Task: estimate the r2SCAN meta-GGA result for Sn3Si6C in Cm, #8.
Answer: volume 22 Å³ per atom

Task: estimate the TM result for SnFeCo2 in P4/mmm, #123.
Answer: formation energy -0.1 eV per atom

Q: What does SCAN give for VPt in P4/mmm (remark: doubtful: the average over energy may be far from the value at the Fermi level itself, and can even change the other way)?
A: The density of states within about 0.2 eV of the Fermi level is 0.579 states/eV per atom.

In experiments on ZnO (P63mc), the band gap is 3.2 eV (300 K).
Task: estimate the MS-B86bl result for ZnO in I4/m.
Answer: calculated smallest direct gap 1.306 eV

Task: estimate the SevenNet-0 (machine-learned potential) result for TiTaSi3C5 in P3m1.
Answer: bulk modulus 194 GPa

Q: What does HSE12s give for Au2SrSi2 in I4/mmm, #139 (in the SrCu2Si2 lattice)?
A: The calculated band gap is 0.0 eV.

Task: estimate the HSE06 hybrid DFT result for HfNa2Cl2Br4 in C2/m, #12 (in the In2HfCl2Br4 lattice).
Answer: calculated band gap 4.4 eV

Q: What does r2SCAN meta-GGA give for Ca2Sn2AsP in P4mm?
A: The density of states within about 0.2 eV of the Fermi level is 0.227 states/eV per atom, the Drude plasma energy (mean over directions) is 4.380 eV, the Drude plasma energy (in the basal plane) is 5.205 eV, the Drude plasma energy (along c) is 1.836 eV, the resistivity times mean free path, ρλ (mean over directions) is 25.54 10⁻¹⁶ Ω m² and the resistivity times mean free path, ρλ (in the basal plane) is 18.92 10⁻¹⁶ Ω m².

Q: What does DFT (PBEsol) give for AlB4N5 in I-4, #82 (external pressure of 6 GPa)?
A: The calculated band gap is 3.8 eV.

Q: What does PBEsol+SOC give for SrGa2Se4 in I422 (remark: doubtful: it includes the strain energy of another functional's geometry)?
A: The formation energy is -1.0 eV per atom.

Task: estimate the HSE06 hybrid DFT result for ThLi2Rb2O4 in C2/m, #12 (ε_biax = +0.75% in the (010) plane).
Answer: calculated smallest direct gap 5.104 eV

Task: estimate the WC result for CaNiN in P42/mmc.
Answer: density of states within about 0.2 eV of the Fermi level 0.446 states/eV per atom

Q: What does r2SCAN meta-GGA give for CuPtS2 in Pmna, #53?
A: The density of states within about 0.2 eV of the Fermi level is 0.299 states/eV per atom.

Q: What does DFT-LDA give for InB3P4 in P-4m2?
A: The calculated band gap is 0.0 eV.

Task: estimate the DFT (PBEsol) result for ZrK2Br5I in I4mm, #107 (remark: doubtful).
Answer: hole mass (harmonic mean over directions) 0.933 m_e

Q: What does DFT (PBEsol) give for Ta3Ti3C2N4 in P3m1, #156?
A: The elastic constant C33 is 504.1 GPa, the elastic constant C44 is 218.1 GPa, the Poisson's ratio (Hill average) is 0.256, the longitudinal speed of sound in a polycrystal is 7.266 km/s, the transverse speed of sound in a polycrystal is 4.162 km/s and the elastic Debye temperature is 636.8 K.

Experiment gives Zn2SiO4 (willemite, R-3) a band gap of 5.4 eV.
Q: What does DFT (PBEsol) give for Zn2SiO4 in Imma?
A: The calculated band gap is 2.0 eV.

In the lab, SnZnCu2Se4 (I-4) shows a highest zone-centre phonon of 236 cm⁻¹ (powder, Raman).
Task: estimate the r2SCAN meta-GGA result for kesterite SnZnCu2Se4 in I-4, #82 (remark: without LO-TO splitting).
Answer: highest zone-center phonon frequency 225 cm⁻¹

Q: What does PET-MAD-S 1.6 (machine-learned potential) give for ScAg2In4 in P4/mmm?
A: The formation energy is -0.2 eV per atom.

Q: What does HSE06 hybrid DFT give for Ti2HfC2 in Immm, #71?
A: The volume is 13 Å³ per atom.

Task: estimate the HSE06 hybrid DFT result for TiMoV2 in Immm, #71.
Answer: volume 14 Å³ per atom

Q: What does OFR2 give for P-AlTi3C?
A: The density of states within about 0.4 eV of the Fermi level is 0.664 states/eV per atom.

Task: estimate the r2SCAN meta-GGA result for AlBNAs in R3m (-3% biaxial strain in the (11-20) plane, other dimensions held).
Answer: calculated smallest direct gap 1.214 eV

Q: What does CHGNet 0.3.0 (machine-learned potential) give for Rh2TaMg in Fm-3m, #225?
A: The lowest optical phonon at the zone centre (negative if imaginary) is 82.61 cm⁻¹.

Task: estimate the HISS result for ZnCuPdLa in R3m, #160.
Answer: density of states within about 0.2 eV of the Fermi level 0.463 states/eV per atom, mean Fermi velocity 6.193 10⁵ m/s, shear modulus (Hill average) 28.48 GPa, Young's modulus (Hill average) 75.79 GPa, elastic constant C11 128.3 GPa and elastic constant C12 60.25 GPa

Q: What does r2SCAN meta-GGA give for AlScN2 in Pmmn, #59 (uniaxial strain ∥ [100]: +1.5%)?
A: The longest distance from N to its first shell of neighbours is 2.252 Å and the mean transverse strain is -0.270 %.

Q: What does r2SCAN meta-GGA give for TiSiO4 in Cmmm?
A: The lattice constant a is 6.221 Å, the lattice constant b is 6.290 Å, the lattice constant c is 2.788 Å, the density is 4.261 g/cm³, the mean distance to the nearest neighbour is 1.821 Å and the shortest distance from Si to its first shell of neighbours is 1.800 Å.

Task: estimate the r²SCAN+rVV10 result for RuNaF6 in R-3, #148 (ε_biax = -1% in the (0001) plane).
Answer: largest spin moment on one atom 2.188 μB

Task: estimate the HSE12 result for ScZrPd6 in P4/mmm.
Answer: density of states within about 0.2 eV of the Fermi level 0.136 states/eV per atom

Task: estimate the HSEsol result for TaAs in R3m, #160.
Answer: density of states within about 0.2 eV of the Fermi level 0.337 states/eV per atom and mean Fermi velocity 3.953 10⁵ m/s

Q: What does rVV10 give for Sn2TiSe6 in C2/m, #12 (uniaxial strain ∥ [010]: -2.4%)?
A: The density of states within about 0.2 eV of the Fermi level is 0.377 states/eV per atom, the energy relative to the unstrained cell is 2.897 meV/atom and the uniaxial stress, positive in tension is -1.306 GPa.

Q: What does HSE06 hybrid DFT give for MoTiW2Si4 in Pm, #6?
A: The calculated band gap is 0.0 eV.